First-principles data

1. ZnScInSe4 (Imma, No. 74): r²SCAN+rVV10 magnetic moment per atom 0.00 μ_B/atom
2. BaCrMoTe4 (Pmma, No. 51): DFT (r2SCAN) (remark: the magnetic order is undecided) magnetic moment per atom 0.86 μ_B/atom
3. TmFeRh2 (Fm-3m): DFT (r2SCAN) (remark: 4f moments left out) magnetic moment per atom 1.11 μ_B/atom
4. Y4Cu3WO12 (P21212): r²SCAN+U (remark: the magnetic order is undecided) magnetic moment per atom 0.05 μ_B/atom
5. Sn2MoO6 (Cc, No. 9): r²SCAN+U magnetic moment per atom 0.22 μ_B/atom
6. CoMnSe3 (P6322, No. 182): r²SCAN+rVV10 (remark: the magnetic order is undecided) magnetic moment per atom 0.80 μ_B/atom
7. HfNbSi2 (Pmn21, No. 31): DFT (r2SCAN) magnetic moment per atom 0.00 μ_B/atom
8. Ba2OTe (Cmcm, No. 63): DFT (r2SCAN) magnetic moment per atom 0.00 μ_B/atom
9. FePO4 (P-1): r²SCAN+U magnetic moment per atom 0.00 μ_B/atom
10. Mg3CoNiAl (F-43m, No. 216): DFT (r2SCAN) magnetic moment per atom 0.00 μ_B/atom
11. Ba2CuSe3 (P21/c): hybrid DFT (HSE06) magnetic moment per atom 0.00 μ_B/atom
12. MgAl3O (P4/nmm, No. 129): DFT (r2SCAN) magnetic moment per atom 0.00 μ_B/atom
13. LaMnPO (P4/nmm, No. 129): hybrid DFT (HSE06) magnetic moment per atom 0.00 μ_B/atom
14. Hf4Zr3GeO16 (I-4m2, No. 119): hybrid DFT (HSE06) magnetic moment per atom 0.00 μ_B/atom
15. La2SiO4 (P21): DFT (r2SCAN) magnetic moment per atom 0.00 μ_B/atom
16. Ni8Sn (I4/mmm, No. 139): DFT (PBEsol) magnetic moment per atom 0.28 μ_B/atom
17. La3Nb2Ge2 (Cmcm): DFT (r2SCAN) magnetic moment per atom 0.00 μ_B/atom
18. CaCu3Co2Ge2O12 (Pn-3, No. 201): DFT (r2SCAN) magnetic moment per atom 0.05 μ_B/atom
19. RePdP2 (P-3m1): r²SCAN+rVV10 magnetic moment per atom 0.00 μ_B/atom
20. CsMn2SbBr2 (P-1, No. 2): r²SCAN+rVV10 magnetic moment per atom 0.00 μ_B/atom
21. ScNbO3 (Cmc21, No. 36): DFT (r2SCAN) magnetic moment per atom 0.00 μ_B/atom
22. SmAuAl3 (I4mm): DFT (r2SCAN) (remark: 4f moments left out) magnetic moment per atom 0.00 μ_B/atom
23. Mg7Mo2O10 (C2/m): r²SCAN+U magnetic moment per atom 0.00 μ_B/atom
24. Ba2Y2CuPtO8 (Pnma, No. 62): r²SCAN+U (remark: the magnetic order is undecided) magnetic moment per atom 0.00 μ_B/atom
25. MnGe (manganese monogermanide) (P63/mmc, No. 194): DFT (r2SCAN) magnetic moment per atom 1.53 μ_B/atom; vs measured: MnGe (cubic B20 (FeSi type), P213): saturation moment per atom = 1 μB (ceramic, high-field magnetisation)
26. ScZrF7 (P21): r²SCAN+rVV10 magnetic moment per atom 0.00 μ_B/atom
27. CuNi4Se5 (R3m, No. 160): r²SCAN+rVV10 magnetic moment per atom 0.02 μ_B/atom
28. Be3Zn3P4 (Pmm2, No. 25): DFT (r2SCAN) magnetic moment per atom 0.00 μ_B/atom
29. KNaPdTe2 (Cmc21, No. 36): r²SCAN+rVV10 magnetic moment per atom 0.00 μ_B/atom
30. ordered In0.5Al1.5O3 (R-3, No. 148): DFT (r2SCAN) magnetic moment per atom 0.00 μ_B/atom
31. AgMg2(PO4)2 (I4cm, No. 108): DFT (r2SCAN) magnetic moment per atom 0.00 μ_B/atom
32. Ra3SrSi2O8 (P-3m1, No. 164): DFT (r2SCAN) magnetic moment per atom 0.00 μ_B/atom